1. FeCoS$_2$ in P$\bar{4}$m2: r2SCAN+D3(BJ) theoretical density 4.802 g/cm^3, mean nearest-neighbor separation 2.147 Å, average distance d$_{avg}$ from Fe to the 4 nearest atoms 2.147 Å, average distance d$_{avg}$ from Co to the 4 nearest atoms 2.147 Å
2. GaAl$_3$BP$_5$ in R3m, +2% biaxial strain in the (0001) plane: r²SCAN unit-cell edge length a 3.825 Å, c-axis length 45.83 Å, theoretical density 2.714 g/cm^3, mean nearest-neighbor separation 2.267 Å, shortest P–X distance (X in the first shell) 1.954 Å, longest center-to-vertex distance in the P coordination polyhedron 2.371 Å
3. ScPtCu in I4mm: PBEsol lowest optical phonon frequency at Γ (imaginary shown as negative) 125.3 cm⁻¹
4. YCuP in P$\bar{6}$m2: PBEsol (remark: without LO-TO splitting) highest-frequency Γ mode without LO–TO splitting 362 cm⁻¹
5. AgAu in Pmma: PBEsol bulk modulus B$_0$ 145 GPa
6. TiNbGaC in P$\bar{6}$m2: PET-OMat-S (machine-learned potential) (remark: without LO-TO splitting) highest-frequency Γ mode without LO–TO splitting 643 cm⁻¹
7. Li$_2$HgSiSe$_2$Te$_2$ in Fmm2: r²SCAN (remark: doubtful) electron effective mass 0.20 mₑ
8. SrO$_2$ (strontium peroxide) in Cmcm, +1% biaxial strain in the (001) plane: r2SCAN+D3(BJ) volume 17.4 Å³ per atom [lab value: unstrained SrO2 (I4/mmm): volume 13.76 Å³/atom (diffraction)]